Cs₃Sn₂I₃Cl₄ in #139; HSE06 hybrid DFT; calculated least direct gap: 1.89 eV; density: 3.80 g/cm³; energy above competing phases: 10 meV/atom
VTcBr₂Cl₄ in #5; r2SCAN+rVV10; magnetic moment: 0.00 μB/atom
Cs₂Cr₃S₄ in #8; r2SCAN meta-GGA; calculated band gap: 0.94 eV
PmAg₅Zn in #131; r2SCAN meta-GGA; energy above competing phases: 26 meV/atom; states at Fermi level: 0.44 per eV per atom
Fe₄B₆O₁₃ in #1; r2SCAN+U; magnetic moment: 0.00 μB/atom
RbZnAs in P63/mmc; HSEsol; magnetic moment: 0.00 μB/atom
Ba₅Co₅O₁₄ in #5; r2SCAN+U; formation energy: -1.99 eV/atom
BiPa4Te3 in Im-3m; DFT (PBEsol); formation energy: -0.53 eV/atom
Sc₃Co₄Al in #139; r2SCAN meta-GGA; formation energy: -0.33 eV/atom
KTlPb₂S₃ in #12; a learned potential, which relaxed it where DFT didn't; volume, as a learned potential alone relaxes it: 30.32 Å³ per atom; formation energy, as a learned potential alone relaxes it: -0.611 eV per atom; energy above rivals, as a learned potential alone relaxes it: 29 meV per atom
GdAu₃ in #221; r2SCAN meta-GGA; density: 15.02 g/cm³; energy above competing phases: 191 meV/atom; cohesive energy: 4.10 eV/atom; states at Fermi level: 0.36 per eV per atom
TaVH₂Se₄ in #187, gap: HSE06, wavelength: 589, thickness: 500; r2SCAN+rVV10 with independent particles and HSE06's gap, at 589 nm; refractive index at 589 nm, if that lies below the direct gap: 3.91; birefringence at 589 nm, if that lies below the direct gap: 0.727
barium tungstate (BaWO₄) in #63; r2SCAN meta-GGA; bulk modulus: 40 GPa [measured: BaWO4 (scheelite, I41/a): bulk modulus = 57 GPa (powder x-ray diffraction under pressure)]
KNi₄S₄ in #87; r2SCAN meta-GGA (remark: the magnetic order is undecided); largest atomic moment: 0.19 μB; magnetisation: 0.07 T; size of the spin polarisation at Fermi level: 5 %; lead of parallel spins over the best other order: 0.0 meV per magnetic atom
magnesium molybdate (MgMoO₄) in #152; r2SCAN+U; density: 2.58 g/cm³; energy above competing phases: 71 meV/atom
Ho₂Th₂SiSe₃ in #123; r2SCAN meta-GGA; formation energy: -1.63 eV/atom
barium vanadium sulfide (BaVS₃) in #36; DFT (PBE); magnetic moment: 0.13 μB/atom
CoBrCl in #31; r2SCAN+U; largest altermagnetic splitting: 0.24 eV; mean altermagnetic splitting: 0.045 eV; lead of the best altermagnetic order over the best other: 8.1 meV per magnetic atom
CrV₅O₆ in #166; r2SCAN+U; density: 5.19 g/cm³; energy above competing phases: 79 meV/atom; states at Fermi level: 0.19 per eV per atom
LiVCl3 in C2/m; r2SCAN+U+rVV10; density: 2.77 g/cm³; energy above competing phases: 29 meV/atom
Fe5O6Cl3 in P-3m1; r2SCAN meta-GGA; largest atomic moment: 3.69 μB; magnetisation: 0.00 T; size of the spin polarisation at Fermi level: 0.0 %; lead of parallel spins over the best other order: -343 meV per magnetic atom
sodium tetrafluoroborate (NaBF₄) in #81; r2SCAN meta-GGA; density: 2.54 g/cm³; energy above competing phases: 35 meV/atom; cohesive energy: 4.94 eV/atom [measured: NaBF4 (orthorhombic, Cmcm): density = 2.47 g/cm³ (293 K)]
Gd₁₁CuSiS₁₅ in #1; r2SCAN meta-GGA (remark: the magnetic order is undecided); magnetic moment: 0.25 μB/atom
SrAg₂SnSe₄ in #152; HSEsol; calculated least direct gap: 1.45 eV; calculated band gap with spin-orbit coupling: 1.37 eV; density: 5.45 g/cm³; energy above competing phases: 28 meV/atom
NbVB₈ in #47; DFT (PBE); calculated band gap: 0.00 eV
fergusonite lanthanum niobate; DFT (PBEsol); calculated band gap: 3.63 eV [measured: band gap = 4.35 eV (monoclinic fergusonite, powder, UV-vis diffuse reflectance)]
Heusler Co₂ZrSn in #225; r2SCAN meta-GGA; formation energy: -0.40 eV/atom
LiMnVO₅ in #146; r2SCAN+U (remark: the magnetic order is undecided); largest atomic moment: 2.63 μB; magnetisation: 0.37 T; lead of parallel spins over the best other order: -0.1 meV per magnetic atom
YFe2Si2 in I4/mmm; r2SCAN meta-GGA; largest atomic moment: 2.60 μB; magnetisation: 0.75 T; size of the spin polarisation at Fermi level: 13 %; lead of parallel spins over the best other order: 37 meV per magnetic atom
CoPS in Pca21; r2SCAN meta-GGA; magnetic moment: 0.00 μB/atom
Li₂EuSiO₄ in #152; r2SCAN meta-GGA; volume: 11.2 Å³/atom
Mg₂MoN₃ in #63; r2SCAN meta-GGA; magnetic moment: 0.00 μB/atom